Simulation summary

1. monoclinic ScAg3As2O8 (space group C2/m, No. 12), under biaxial strain of +0.8% in the (100) plane: DD-PBE0 calculated lowest direct band-gap energy E_dir 3.311 eV
2. rhombohedral MnPb3O8 (space group R-3m, No. 166): rev-vdW-DF2 largest local magnetic moment (spin contribution) 2.723 μB
3. orthorhombic Ag7Al (space group Fmmm, No. 69), [010], [100] shear strain component = +4.5%: SevenNet-0 (machine-learned potential) total energy per atom referenced to zero strain 2.284 meV per atom, shearing stress (τ) 0.959 GPa
4. orthorhombic Hf3In5 (space group Pmmm, No. 47): SCAN (remark: doubtful: it includes the strain energy of another functional's geometry) ΔEf -0.27 eV/atom
5. monoclinic HfTi2NiSi4 (space group Pm, No. 6): DFT-PBEsol volume per atom 14.4 Å3/atom
6. orthorhombic MgSbF5 (space group Immm, No. 71): DFT-PBEsol bulk modulus B 77 GPa
7. TiAlV2Pd12 (space group I4/mmm): PBEsol+SOC net magnetization 0.10 μB per atom
8. Ta3Ni4 (space group I4/mmm): EAM (force field) (remark: doubtful: it relaxed to a cell whose proportions differ from the given one's by over 8%) volume per atom 13.5 Å3/atom
9. tetragonal LiYO2 (space group P4/nmm, No. 129): rev-vdW-DF2 (remark: without LO-TO splitting) ω_max(Γ) 722 1/cm
10. monoclinic C6H4N2O (space group P21/c, No. 14), at p = 1 GPa: mTASK (remark: doubtful) hole effective mass (harmonic mean over directions) 4.235 m0
11. trigonal Mg2TaO3 (space group P-3m1, No. 164): WC calculated electronic band gap 0.00 eV
12. tetragonal MgCdZnSnS4 (space group I-4, No. 82): DFT-PBEsol volume per atom 24.4 Å3/atom
13. rhombohedral Ca2Ni3As (space group R-3m, No. 166): PET-OMat-S (machine-learned potential) volume per atom 16.1 Å3/atom
14. rhombohedral Fe3Cu4 (space group R3, No. 146), under biaxial strain of +3% in the (10-10) plane: DFT-PBEsol cell length c 6.355 Å, crystal density 8.598 g/cm³, average nearest-neighbor distance ⟨dNN⟩ 2.441 Å, shortest bond length from Cu to its first coordination sphere 2.460 Å, longest Cu bond length in the first coordination shell 2.611 Å, out-of-plane strain normal to (10-10) -2.080 %
15. rutile-type ZrO2 (space group P42/mnm): HSE06@PBE calculated lowest direct band-gap energy E_dir 5.580 eV [experiment: ZrO2 (monoclinic, P21/c): smallest direct gap 5.3 eV (electron energy loss spectroscopy)]
16. monoclinic Ni3Cu2Co2 (space group C2/m, No. 12): DFT-r2SCAN net magnetization 0.78 μB per atom
17. orthorhombic Fe7Pd (space group Pmmm, No. 47): DFT-r2SCAN Poisson's ratio νH in the Hill approximation 0.331, longitudinal sound velocity vl (polycrystalline) 5.686 km s⁻¹, polycrystalline transverse sound velocity 2.860 km s⁻¹, Debye temperature from elastic wave velocities 413.6 K
18. triclinic Mg4Cd4Te3SSe4 (space group P1, No. 1): PET-OMat-S (machine-learned potential) lowest q = 0 optical phonon frequency ν_opt (minus sign if imaginary) 25.05 1/cm
19. monoclinic C4MnNS5 (space group C2/c, No. 15), at p = 1 GPa: rVV10 me* 1.96 m0
20. trigonal GeAs4S7 (space group P-3m1, No. 164): DFT (LDA) (remark: doubtful) hole effective mass (harmonic mean over directions) 0.624 m0
21. orthorhombic Nb2InSn3 (space group Fdd2, No. 43): DFT-PBEsol volume per atom 22.2 Å3/atom
22. GdCoSn2 (space group Cmmm), on the lattice of GdCoGa2: DFT-PBEsol density of states within about 0.2 eV of the Fermi energy 0.487 states/eV per atom, spin polarization around the Fermi energy -3.38 %, largest local magnetic moment (spin contribution) 6.781 μB
23. Ni3PdSn3 (space group Cm): DFT-PBEsol density of states within about 0.2 eV of the Fermi energy 0.608 states/eV per atom
24. trigonal Sc3As2Se (space group P-3m1, No. 164), uniaxially strained by +1% along [11-20]: DFT-PBEsol volume per atom 19.9 Å3/atom
25. monoclinic Ca4Ni4Al (space group C2/m, No. 12): DFT-r2SCAN (remark: doubtful) density of states within about 0.2 eV of the Fermi energy 0.490 states/eV per atom
26. monoclinic LiLu2NbO6 (space group P21/c, No. 14), under biaxial strain of -0.8% in the (010) plane: r2SCAN+SOC calculated electronic band gap 3.92 eV
27. La2FeIr4Sn3 (space group P-4m2): DFT-HSE06 ΔEf -0.64 eV/atom
28. orthorhombic BaYCuS3 (space group Cmcm, No. 63): DFT-HSE06 calculated lowest direct band-gap energy E_dir 2.399 eV
29. monoclinic Bi4Se4TeS (space group C2/m, No. 12): DFT-HSE06 calculated electronic band gap 0.86 eV
30. cubic TiTa4Mo (space group F-43m, No. 216): vdW-DF2 density of states within about 0.2 eV of the Fermi energy 1.511 states/eV per atom, polycrystalline shear modulus in the Voigt-Reuss-Hill approximation 41.76 GPa, aggregate Young's modulus Y (VRH) 115.0 GPa, elastic modulus C11 205.8 GPa, elastic modulus C12 131.5 GPa, elastic modulus C44 45.15 GPa
31. PtCu3Al6 (space group P3m1): PET-OMat-S (machine-learned potential) elastic modulus C44 47.33 GPa, Poisson's ratio νH in the Hill approximation 0.295, longitudinal sound velocity vl (polycrystalline) 5.483 km s⁻¹, polycrystalline transverse sound velocity 2.954 km s⁻¹, Debye temperature from elastic wave velocities 395.4 K
32. trigonal Hf3NbC2Si2 (space group P-3m1, No. 164), P-3m1 site ordering, fraction of unlike pairs = 0%: DFT-PBEsol volume per atom 14.8 Å3/atom